DFT results

| Crystal | Space group | System | Method | Volume [Å³ per atom] | measured |
|---|---|---|---|---|---|
| MgLi2SnSe4 | I-4 | - | r2SCAN+SOC | 26 | - |
| rutile SnO2 | P42/mnm | - | MACE-MPA-0 (machine-learned potential) | 13 | volume 11.92 Å³/atom (diffraction) |
| Pb | I4/mmm, no. 139 | - | rVV10 | 32 | Pb (Fm-3m): volume 30.32 Å³/atom (diffraction) |
| ordered Cs0.5Rb1.5S | P-4m2, no. 115 | - | SevenNet-0 (machine-learned potential) | 42 | - |
| pyrochlore Sc2Si2O7 | Fd-3m | - | SevenNet-l3i5 (machine-learned potential) | 9 | Sc2Si2O7 (C2/m): volume 11.47 Å³/atom (diffraction) |
| Ag4InGa | Cmcm | -1% biaxial strain in the (100) plane | DFT (r2SCAN) | 18 | - |
| Ge2Si3C7 | Amm2, no. 38 | under an applied pressure of 3 GPa | r2SCAN+rVV10 | 13 | - |
| ZrTa3C2 | C2/m | - | DFT-PBEsol | 14 | - |
| AgCu | P4/mmm, no. 123 | -1.5% uniaxial deformation along [110] | DFT-PBEsol | 14 | - |
| TiMoSeTe3 | P-6m2, no. 187 | - | rev-vdW-DF2 | 25 | - |
| Fe4Rh5Zn | P4/mmm, no. 123 | - | MACE-MPA-0 (machine-learned potential) | 14 | - |
| Pd3Ag2 | P4/mmm, no. 123 | under biaxial strain of -1% in the (001) plane | EAM (force field) | 15 | - |